Calculated properties

rhombohedral Ga3Al2As2Sb3 (R3m, rhombohedral) was studied in GGA-PBE, where its cell volume per atom equals 27.3 Å³ per atom. Within PBE+D3(BJ), O1-NiO2 (+0.5% biaxial strain in the (0001) plane) is found to have a cell volume per atom of 10.1 Å³ per atom. PbOsAs2 (R3m) (at 4 GPa) was studied in GGA-PBE, where its cell volume per atom equals 25.7 Å³ per atom. cubic LiCaSn2 (F-43m, cubic) was studied in GGA-PBEsol, where its cell volume per atom equals 25.4 Å³ per atom. trigonal Cr2WHfN4 (P3m1, trigonal) (-1% biaxial strain in the (0001) plane) was studied in r²SCAN (remark: doubtful), where its cell volume per atom equals 9.4 Å³ per atom. Within PET-OMat-S (machine-learned potential), orthorhombic PdCdGa4Bi4 (C222, orthorhombic) (at 4.5 GPa) is found to have a cell volume per atom of 24.3 Å³ per atom. Within GGA-PBEsol, tetragonal WSi2 (I4/mmm) is found to have a cell volume per atom of 13.3 Å³ per atom. As measured, it has a volume of 13.48 Å³/atom (diffraction). Within r2SCAN+rVV10, tetragonal Sc2TaVO8 (I-4, tetragonal) (+3% biaxial strain in the (001) plane) is found to have a cell volume per atom of 11.0 Å³ per atom. Within PBE+U, trigonal MnCu6Fe2F18 (P321, trigonal) is found to have a cell volume per atom of 12.7 Å³ per atom. Within CHGNet 0.3.0 (machine-learned potential), rhombohedral AgCrSe2 (R3m, rhombohedral) is found to have a cell volume per atom of 21.4 Å³ per atom. When it is measured, the volume is 20.66 Å³/atom (4 K, diffraction). monoclinic AlNbO4 (C2/m, monoclinic) (+2.4% uniaxial strain along [100]) was studied in GGA-PBEsol, where its cell volume per atom equals 11.9 Å³ per atom. monoclinic Ta2TiVC4 (P2/m, monoclinic) (-1% biaxial strain in the (010) plane) was studied in GGA-PBEsol, where its cell volume per atom equals 10.1 Å³ per atom. orthorhombic Ba2BiTaO6 (Amm2, orthorhombic) was studied in r2SCAN+rVV10, where its cell volume per atom equals 16.6 Å³ per atom. Within PET-OMAD-S (machine-learned potential), cubic YPb3 (Pm-3m, cubic) is found to have a cell volume per atom of 27.8 Å³ per atom. In experiments on it, the volume is 27.89 Å³/atom (diffraction). trigonal Nb2S3Se (P3m1, trigonal) (at 1.5 GPa) was studied in r2SCAN+D3(BJ), where its cell volume per atom equals 19.5 Å³ per atom. orthorhombic Si3C2Ge (C222_1, orthorhombic) was studied in GGA-PBE, where its cell volume per atom equals 13.6 Å³ per atom. PtNi3GeSi3 (Pm) was studied in SevenNet-0 (machine-learned potential), where its cell volume per atom equals 13.4 Å³ per atom. Within GGA-PBEsol, CeIr3 (R-3m) is found to have a cell volume per atom of 17.5 Å³ per atom. Experimentally, it has a volume of 17.65 Å³/atom (diffraction). Within r²SCAN, wurtzite MgTe (P63mc) is found to have a cell volume per atom of 33.8 Å³ per atom. In experiments on it, the volume is 32.42 Å³/atom (diffraction). Within GGA-PBEsol, trigonal GaAl2As3 (P3m1, trigonal) (-1.2% biaxial strain in the (0001) plane) is found to have a cell volume per atom of 22.6 Å³ per atom. Within PBE+D3(BJ), hexagonal MoTaTe4 (P-6m2, hexagonal) (at 3 GPa) is found to have a cell volume per atom of 23.4 Å³ per atom. Within GGA-PBEsol, tetragonal MgLaYO4 (I4mm, tetragonal) is found to have a cell volume per atom of 12.6 Å³ per atom. LiBTe2 (P3m1) was studied in SevenNet-l3i5 (machine-learned potential), where its cell volume per atom equals 23.0 Å³ per atom. Within revTPSS, 2H-Ag is found to have a cell volume per atom of 16.7 Å³ per atom. Experimentally, it has a volume of 17.81 Å³/atom (diffraction).